DFT results

AlGa4PAs4 (space group Cm)
functional: rSCAN
calculated smallest direct gap: 1.163 eV

MgHfSi2O7 (space group C2), +2.4% biaxial strain in the (010) plane, other dimensions held
functional: GGA-PBE
electron effective mass: 0.51 m_e

ordered Cd0.5Zn0.5Te (space group P-4m2)
functional: GGA-PBE
remark: doubtful
mean electronic relative permittivity: 9.346
long-wavelength refractive index (mean over directions): 3.057

NaSbF4 (sodium tetrafluoroantimonate) (space group R-3m)
functional: WC
remark: doubtful
hole mass (harmonic mean over directions): 2.826 m_e

CuSn4 (space group Ccce)
functional: r²SCAN
remark: doubtful: it includes the strain energy of another functional's geometry
formation energy: 0.12 eV/atom

TaWC2 (space group R-3m), -3% (10-10) biaxial strain
functional: GGA-PBEsol
density of states within about 0.2 eV of the Fermi level: 0.362 states/eV per atom
mean Fermi velocity: 7.579 10⁵ m/s
energy relative to the unstrained cell: 42.76 meV/atom
mean in-plane stress, positive in tension: -22.19 GPa

Ba2CaWS6 (space group I4/m)
functional: HSE06@PBE
calculated band gap: 1.21 eV

GeSi2O6 (space group C222), under uniaxial strain of +1% in the [100] direction
functional: GLLB-SC
remark: doubtful
hole mass (harmonic mean over directions): 2.978 m_e

Be2LuN2Cl (space group P-6m2)
functional: RPBE
calculated smallest direct gap: 1.713 eV

α-Hg2MoO4 (space group C2/c), +2.4% uniaxial strain along [001], other dimensions held
functional: LDA
hole mass (harmonic mean over directions): 0.545 m_e

AgAsO2 (space group C2), +1.5% uniaxial strain along [001], other dimensions held
functional: PW91
energy relative to the unstrained cell: 0.752 meV/atom
uniaxial stress, positive in tension: 0.893 GPa

RbLiCoO2 (space group Cccm)
functional: PBE+U
largest spin moment on one atom: 2.570 μB

ordered In1.5Al0.5O3 (space group R3)
functional: r²SCAN
calculated smallest direct gap: 2.513 eV

Sb2Te3 (antimony telluride), sheet, under an in-plane biaxial strain of +0.5%
functional: GGA-PBE
calculated smallest direct gap: 0.860 eV

rock-salt VN (space group Fm-3m)
functional: GGA-PBE
density of states within about 0.2 eV of the Fermi level: 0.875 states/eV per atom
shear modulus (Hill average): 158.7 GPa
Young's modulus (Hill average): 407.8 GPa
elastic constant C11: 614.8 GPa
elastic constant C12: 166.0 GPa
elastic constant C44: 125.5 GPa
lab value: shear modulus = 142 GPa (NaCl type), Young's modulus = 357 GPa (NaCl type); VN (Fm-3m): C44 = 133 GPa (film, line-focus acoustic microscopy); VN (cubic, Fm-3m): C11 = 537 GPa (epitaxial single-crystal film on MgO(001), 2.6 um thick, SAW velocity directional variation), C12 = 142 GPa (epitaxial single-crystal film on MgO(001), 2.6 um thick, SAW velocity directional variation)

SnS2 (tin disulfide), sheet
functional: LDA
hole mass (harmonic mean over directions): 0.429 m_e

MoRh (space group R-3m), +1% biaxial strain in the (0001) plane
functional: GGA-PBEsol
remark: without LO-TO splitting
highest zone-center phonon: 179 cm-1

TaHf5 (space group P-62m)
functional: SevenNet-0 (machine-learned potential)
remark: doubtful: it relaxed to a cell whose proportions differ from the given one's by over 8%
formation energy: 0.06 eV/atom

2H delafossite copper aluminum oxide
functional: GGA-PBE
volume: 10.2 Å³/atom
lab value: volume = 9.99 Å³/atom (diffraction)

MoSSe (space group P3m1)
functional: vdW-DF-C09
volume: 18.9 Å³/atom

Ti4NbN5 (space group R-3m)
functional: PET-OMAD-S (machine-learned potential)
shear modulus (Hill average): 155.7 GPa
Young's modulus (Hill average): 393.9 GPa
elastic constant C11: 475.3 GPa
elastic constant C12: 155.9 GPa
elastic constant C13: 206.3 GPa
elastic constant C33: 428.6 GPa

Hf3Si3C4Ge2 (space group P3m1)
functional: rev-vdW-DF2
formation energy: 0.00 eV/atom

LaScO3 (lanthanum scandate) (space group P3m1)
functional: GGA-PBE
electron effective mass: 1.06 m_e

LaTaO4 (lanthanum tantalate) (space group P-4m2)
functional: HSEsol
calculated band gap: 3.49 eV